According to mBEEF, SrAg2S2 (I41/amd) (under uniaxial strain of +1.5% in the [100] direction, other dimensions fixed) has a theoretical minimum direct band gap of 2.695 eV. According to DFT-PBEsol, Ba2SrI6 (P-62m) (ε_[11-20] = -0.8%, uniaxial) has a strain energy Es of 0.237 meV atom⁻¹ and a uniaxial stress (tension positive) of -0.233 GPa. At the DFT-PBEsol level, TiTaNiGe5 (P4/mmm) shows a theoretical energy gap of 0.00 eV. According to MACE-MPA-0 (machine-learned potential), Nb3GaN (Cmcm) (biaxially strained by -0.8% in the (001) plane) has a strain energy Es of 1.881 meV atom⁻¹ and a direction-averaged in-plane stress σip (positive for tension) of -2.698 GPa. According to rev-vdW-DF2, CdAl2SnO6 (P-3m1) has a volume of 11.8 A^3/atom. According to OFR2, Sc3Fe2RuSi3 (Amm2) (biaxially strained by -3.6% in the (001) plane) has a magnetic moment per atom of 0.04 Bohr magnetons per atom. At the DFT-PBEsol level, MgPtNiIn (F-43m) (4 GPa) shows a volume of 15.0 A^3/atom. At the DFT-PBEsol level, Fe5Al (C2/m) (FM ordering) shows an electronic DOS in a window of about ±0.2 eV centered on the Fermi energy of 0.836 states/eV per atom, a DOS spin polarization near EF of 18.21 % and a largest local magnetic moment (spin contribution) of 2.119 Bohr magnetons. Measurements on UCu2Si2 (I4/mmm) find a saturation moment per atom of 0.35 μB (single crystal, 2 K, magnetisation). According to HISS, UCu2Si2 (I4/mmm) has a magnetic moment per atom of 0.07 Bohr magnetons per atom. At the hybrid DFT (HSE06) level, Mn2CrTe6 (C2/m) (cell parameters taken from V2CrTe6) shows a magnetic moment per atom of 0.98 Bohr magnetons per atom. At the SevenNet-l3i5 (machine-learned potential) level, MgIr2Sn2 (P-3m1) (remark: without LO-TO splitting) shows a highest phonon wavenumber at q = 0 (without LO–TO splitting) of 240 1/cm. According to HSE06+D3(BJ), a sheet of Ga4TeSeS2 (+1.5% uniaxial strain along a shortest lattice vector) has a theoretical minimum direct band gap of 2.451 eV. At the hybrid DFT (HSE06) level, Zn4NiAuGa2 (P4/mmm) (cell parameters taken from Zn4NiCuGa2) shows a theoretical energy gap of 0.00 eV. At the rev-vdW-DF2 level, CdBi2S4 (R-3m) (ε_[1-100] = +0.75%, uniaxial) shows a hole eff. mass (directional harmonic avg.) of 0.879 m0, a strain energy Es of 0.271 meV atom⁻¹ and a uniaxial stress (tension positive) of 0.525 GPa. At the DFT (r2SCAN) level, Ta3Nb2Rh (P4/mmm) shows a ρ_calc of 13.32 g/cc, an average nearest-neighbor distance of 2.812 Å, an a-axis lattice constant of 3.267 Å, a cell parameter along the c axis of 9.711 Å and an average Nb-site bond length (14 nearest neighbors) of 3.019 Å. At the hybrid DFT (HSE06) level, Y6In3O2 (I4/mmm) shows a second-order elastic constant C33 of 102.9 GPa, a second-order elastic constant C44 of 27.46 GPa, a Poisson's ratio (Voigt–Reuss–Hill average) of 0.295, a longitudinal wave velocity of the polycrystalline aggregate of 4.475 km s⁻¹, a shear sound speed (polycrystalline) of 2.412 km s⁻¹ and an elastic-constant Debye temperature TD of 275.6 K. According to PBEsol+DMFT, Fe3Co3Ni2 (Fmmm) has a largest local d moment surviving at long times in the paramagnet of 1.982 Bohr magnetons and a maximum instantaneous local moment of a d shell of 2.450 Bohr magnetons. According to MACE-MPA-0 (machine-learned potential), Ca2YTe3 (P-3m1) has a G_VRH of 25.13 GPa, a Hill-averaged Young's modulus of 62.62 GPa, a second-order elastic constant C11 of 72.22 GPa, a second-order elastic constant C12 of 21.30 GPa, a second-order elastic constant C13 of 29.45 GPa and a second-order elastic constant C33 of 65.14 GPa. According to evGW@r2SCAN, CdB2O4 (I4/m) (-3.6% uniaxial strain along [001]) has a theoretical minimum direct band gap of 6.577 eV. According to rVV10, NbW2Pt2Al4 (C222) (4 GPa) has a theoretical energy gap of 0.00 eV. At the DFT-PBEsol level, Ti2W5 (C2/m) shows a bulk modulus B0 of 247 GPa. At the PET-OMat-S (machine-learned potential) level, La3NiGa5 (P-62m) shows a G_VRH of 25.93 GPa, a Hill-averaged Young's modulus of 68.24 GPa, a second-order elastic constant C11 of 76.94 GPa, a second-order elastic constant C12 of 47.69 GPa, a second-order elastic constant C13 of 52.95 GPa and a second-order elastic constant C33 of 103.0 GPa. At the DFT (r2SCAN) level, Co6BGa2 (P-62m) (remark: doubtful) shows a formation enthalpy of -0.09 eV/atom. According to hybrid DFT (HSE06), HfZr5GaSb2 (Amm2) (-1% biaxial strain in the (001) plane) has a volume of 21.4 A^3/atom.